Computed values

DFT (LDA) predicts that Sb2SeS2 (#62) (remark: doubtful: it includes the strain energy of another functional's geometry) has an energy of mixing from Sb2Se3 and Sb2S3 in the Pnma structure of 0.735 meV/atom.
PBE+U predicts that a (110)-oriented β-V2Mn2O7 surface (15.3 Å thick) (remark: doubtful: it includes the strain energy of another functional's geometry) has a surface energy of 0.5 J/m2.
DFT-PBEsol predicts that a neutral Ga-on-Pd antisite in Pd3Ga7 (Im-3m) (40-atom cell) has a density of states within about 0.4 eV of the Fermi level of 0.214 states/eV per atom.
revPBE+D3(BJ) predicts that a sheet of BiSbSe3 (R3m) (2 layers) has a theoretical band gap of 0.4 eV.
DFT-PBEsol predicts that the (010) surface of Au3Ag (C2/m) (5.7 Å film) has a work function of 4.8 eV.
r2SCAN+rVV10 predicts that tin-site bismuth in 4H-SnSe2 (#186) (biaxial ε∥ = -3% on (0001), doping level 1/8) has a theoretical gap between filled and empty levels of 0.000 eV.
r2SCAN+D3(BJ) predicts that a (11-20)-oriented ordered AlP0.5Sb0.5 surface (#156) (8.2 Å thick) has an electron affinity of 3.8 eV.
DFT-PBEsol gives a (110)-oriented MoB4 surface (#71) (5.1 Å thick) a work function of 5.0 eV.
revPBE predicts that the (0001) surface of Ag3Cd (P63/mmc) (9.6 Å film) has a theoretical band gap of 0.0 eV.
SevenNet-l3i5+D3(BJ) (machine-learned potential) gives ZrGeSi4N8 (#1) a shear modulus (Hill average) of 81.01 GPa, a Young's modulus (Hill average) of 212.1 GPa, a highest zone-centre vibration of the computed cell of 991.2 cm⁻¹ and an energy of mixing from GeSi2N4 and ZrSi2N4 in the Cc structure of 73.71 meV/atom.
PET-MAD-S 1.6 (machine-learned potential) predicts that GaLiAu (#216) has a volume of 18 Å³/atom.
DFT-PBEsol gives a (010)-oriented ordered Ta0.5Nb0.5Al3 surface (#12) (3.8 Å thick) a theoretical band gap of 0.0 eV.
DFT (LDA) gives a (110)-oriented SnSi2 surface (#141) (8.7 Å thick) a surface energy of 1.2 J/m2.
DFT-PBEsol predicts that the (110) surface of B2 NiAl (Pm-3m) (12.2 Å film) has a surface energy of 1.8 J/m2.
SevenNet-l3i5 (machine-learned potential) gives the (101) surface of NiIn2 (I4/mcm) (8.4 Å film) a surface energy of 0.6 J/m2.
DFT (LDA) gives a (001)-oriented Ag surface (10.1 Å thick) a work function of 4.7 eV. When the (001) surface of Ag (Fm-3m) is measured, the work function is 4.64 eV (fcc, single crystal, (001) face).
DFT-PBE predicts that a (0001)-oriented corundum-type In2O3 surface (#167) (7.2 Å thick) has an electron affinity of 4.8 eV. Measurements on In2O3 (Ia-3) find an electron affinity of 4.5 eV.
PW91 predicts that neutral hydrogen in an interstitial position in ordered Mg0.5Zn0.5O (#166) (28-atom host supercell, chemical potentials taken from the elemental phases) has a formation energy of 2.7 eV.
rSCAN gives MoN (#194) a density of states within about 0.4 eV of the Fermi level of 0.410 states/eV per atom.
DFT-HSE06 gives a neutral N vacancy (next to 4 Al) in GaAl2N3 (P3m1) (24-atom cell) (remark: doubtful) a theoretical widest gap near the Fermi level of 2.425 eV, a net spin moment of the cell of 0.500 μB and a largest spin moment on one atom of 0.037 μB. Measurements on GaAl2N3 (alloy, P63mc) find a band gap of 4.87 eV (film, optical transmittance and reflectance).
PBE+D3(BJ) predicts that neutral antisite sulfur on the tungsten sublattice in rhombohedral WS2 (W-rich limit, 36-atom supercell) has a formation energy of 7.2 eV.
PET-OMat-S (machine-learned potential) gives Si substituting for Bi in CuBi (P63/mmc) (1 in 16) a substitution energy of 0.4 eV.
DFT-PBE predicts that N substituting for C (site 2 of 5) in Ta2Si3C5 (Cm) (1 in 15) has a substitution energy of -1.2 eV.
r2SCAN0 gives the neutral oxygen vacancy (site 2 of 3) in Mg4H2O5 (#164) (44-atom simulation cell) a theoretical widest gap near the Fermi level of 7.962 eV and a theoretical gap between filled and empty levels of 7.962 eV.
PBE+D3(BJ) gives a (0001)-oriented trigonal Te surface (11.9 Å thick) an ionization potential of 5.3 eV. In the lab, Te (P3121) shows an ionisation energy of 4.9 eV (photoemission threshold).
DFT-PBE predicts that a (111)-oriented face-centered cubic Ru surface (11.0 Å thick) has a work function of 4.9 eV. In the lab, Ru (P63/mmc) shows a work function of 4.6 eV (polycrystal).
DFT-PBE predicts that HgSb2O6 (#162) has a density of 7.166 g/cm³, a mean distance to the nearest neighbour of 2.069 Å, a lattice constant a of 5.363 Å, a lattice constant c of 5.024 Å and a mean distance from Sb to its 6 nearest neighbours of 2.022 Å. Experiment gives it a = 5.27, c = 4.81 Å (PbSb2O6 type).
r2SCAN+D3(BJ) predicts that selenium-site bismuth (site 1 of 3) in ordered GaSe0.75S0.25 (#156) (biaxial ε∥ = +2% on (0001), doping level 1/12) has a theoretical gap between filled and empty levels of 0.000 eV.
DFT-PBE predicts that a (001) film of MnAlGe (about 12 Å thick, with Ga for the outermost Al) has a density of states within about 0.2 eV of the Fermi level of 0.479 states/eV per atom, a spin polarisation near the Fermi level of -6.10 % and a largest spin moment on one atom of 2.125 μB.
DFT-PBE predicts that a (010)-oriented ordered W0.5Mo0.5 surface (#65) (6.7 Å thick) has a work function of 4.9 eV.
DFT-r2SCAN gives a (100)-oriented CsO3Cl surface (#31) (13.1 Å thick) (remark: doubtful: it includes the strain energy of another functional's geometry) a surface energy of 0.2 J/m2.
LAK gives a neutral Ge-on-Si antisite in Ge7Si (Amm2) (32-atom cell) a theoretical widest gap near the Fermi level of 0.798 eV and a theoretical gap between filled and empty levels of 0.798 eV.